According to DFT-PBE, a (111)-oriented film of Fe3Pt (about 9 Å thick, with Ni for the outermost Fe) has a total magnetic moment per atom of 1.5 μB per atom.
According to DFT-r2SCAN, the (010) facet of C2NiY (Amm2) (4.5 Å film) has a nearest-neighbor distance averaged over all atoms of 1.756 Å, a slab thickness between the outermost nuclei of 3.206 Å and a shortest interatomic distance of 1.350 Å.
At the DFT-r2SCAN level, a neutral Ge-on-C antisite (site 1 of 3) in Si6C5Ge (Pmm2) (48-atom cell) shows an electronic DOS in a window of about ±0.4 eV centered on the Fermi energy of 0.069 states/eV per atom.
At the WC level, the (110) facet of CsCl-type AgSc (9.6 Å film) shows a calculated band gap of 0.0 eV.
According to DFT-PBE, ordered Ge0.5Si0.5O2 (C2) has a cell length a of 9.006 Å, a unit-cell parameter b of 5.093 Å, a c-axis lattice parameter of 8.512 Å, a density of 2.802 g/cm³ and a conventional unit-cell parameter β of 90.96 °.
At the DFT-PBEsol level, ordered HgS0.5Se0.5 (P-4m2) shows a cell length a of 4.250 Å and a c-axis lattice parameter of 6.011 Å.
At the DFT-r2SCAN level, the (110) facet of ordered Sc0.6In0.4N (I4/mmm) (4.6 Å film) (remark: doubtful: it includes the strain energy of another functional's geometry) shows a γ_surf of 1.2 J/m².
According to DFT-PBE, the (11-20) surface of SrLa (P-6m2) (7.7 Å film) has a workfunction of 2.6 eV.
According to r²SCAN+D3(BJ), a two-dimensional structure of ordered W0.5Mo0.5S1.5Se0.5 (Cm) (1 layer) (remark: doubtful) has an ionization potential of 6.1 eV.
At the DFT-PBE level, the (001) facet of NTi (17.0 Å film) shows an electronic DOS in a window of about ±0.2 eV centered on the Fermi energy of 0.431 states/eV per atom.
At the DFT-PBEsol level, the (111) surface of fluorite-type LaH2 (Fm-3m) (9.7 Å film) shows an electronic DOS in a window of about ±0.2 eV centered on the Fermi energy of 0.220 states/eV per atom.
According to MACE-MPA-0 (machine-learned potential), Cd6S5Se (P3m1) has a bulk modulus B of 49 GPa.
At the DFT-PBE level, the (010) facet of Ca2PtZn (Amm2) (6.3 Å film) shows a nearest-neighbor distance averaged over all atoms of 2.756 Å, a slab thickness between the outermost nuclei of 4.851 Å and a shortest interatomic distance of 2.534 Å.
When the (110) surface of Ag (Fm-3m) is measured, the work function is 4.5 eV (single crystal, (110) face). At the rev-vdW-DF2 level, the (110) surface of Ag (Fm-3m) (8.6 Å film) shows a workfunction of 4.5 eV.
According to MACE-MPA-0 (machine-learned potential), the (11-20) facet of 4H-SZn (9.6 Å film) has a γ_surf of 0.4 J/m².
According to PBE+D3(BJ), ordered BiSBr0.75Cl0.25 (Pm) has a density of 6.486 g/cm³, a nearest-neighbor distance averaged over all atoms of 2.758 Å, a cell length a of 8.100 Å, a unit-cell parameter b of 4.038 Å, a c-axis lattice parameter of 9.702 Å and a conventional unit-cell parameter β of 90.37 °.
According to SevenNet-0+D3(BJ) (machine-learned potential), the (0001) facet of O2Sn (P3221) (6.3 Å film) has a γ_surf of 1.1 J/m².
According to PW91, a (111)-oriented film of Cd (about 13 Å thick, with Ge for the outermost Cd) (remark: doubtful) has an electronic DOS in a window of about ±0.2 eV centered on the Fermi energy of 0.346 states/eV per atom.
At the DFT-PBEsol level, Ga substituting for Al (next to 8 Al and 4 Cu) in CuAl3 (C2/m) (2.08% Ga) shows an electronic DOS in a window of about ±0.4 eV centered on the Fermi energy of 0.331 states/eV per atom.
According to PBE+D3(BJ), a neutral vacancy on the Sb sublattice (site 2 of 5) in AsGa4In2Sb5 (Pm) (24-atom cell, from the pure elements) (remark: doubtful: it includes the strain energy of another functional's geometry) has a formation energy of 2.6 eV.
At the WC level, the (100) surface of SrCu2O3 (Cmmm) (5.9 Å film) (remark: doubtful: it includes the strain energy of another functional's geometry) shows a γ_surf of 1.1 J/m².
At the PET-OMat-S (machine-learned potential) level, AlInGaAs3 (Cc) shows a bulk modulus B of 58 GPa.
Measurements on H2O (ice, P63/mmc) find an optical gap of 7.4 eV (ultraviolet absorption edge). At the PBE0@PBE level, ice VIII (H2O) shows a calculated max. energy gap near E_F of 8.094 eV and a calculated HOMO-LUMO energy gap ΔE_HL of 8.094 eV.
In the lab, GaSb (P63mc) shows a band gap of 0.84 eV (nanostructure, monochromated valence EELS onset). At the PBE+D3(BJ) level, the (11-20) facet of 2H-GaSb (4.3 Å film) shows a calculated band gap of 1.3 eV.
According to DFT (LDA), the (010) facet of NiPdSi2 (Pmc21) (17.5 Å film) has an electronic DOS in a window of about ±0.2 eV centered on the Fermi energy of 0.407 states/eV per atom.
According to PBE+D3, the (100) facet of alpha-CdO4S (13.2 Å film) has an electron affinity of 4.8 eV.
According to WC, the (001) surface of ZrNi4As2 (P42/mnm) (5.6 Å film) has a workfunction of 4.4 eV.
According to DFT-PBEsol, a neutral Hf-on-Zr antisite in Hf3Zr (Pmm2) (32-atom cell) has an electronic DOS in a window of about ±0.4 eV centered on the Fermi energy of 0.934 states/eV per atom.
At the LDA (VWN) level, a (010) film of IrPt (about 8 Å thick, with Co for the outermost Ir) shows an electronic DOS in a window of about ±0.2 eV centered on the Fermi energy of 1.556 states/eV per atom, a near-E_F spin polarization of -17.27 % and a largest atomic spin magnetic moment of 1.822 Bohr magnetons.
At the PBE+D3(BJ) level, a sheet of Sb2SSeTe (R3m) (2 layers) (remark: doubtful) shows an ionization potential of 5.0 eV.
At the DFT (LDA) level, a K substitutional on Ba in Ba2H3NO6 (P-62m) (1 in 4) shows a calculated max. energy gap near E_F of 2.904 eV and a calculated HOMO-LUMO energy gap ΔE_HL of 0.000 eV.
When bulk HgTe (phase not stated) is measured, the band gap is 0.0 eV (zero-gap material). At the HSE06@PBE level, the (10-10) facet of cinnabar-type HgTe (6.5 Å film) shows a calculated band gap of 1.0 eV.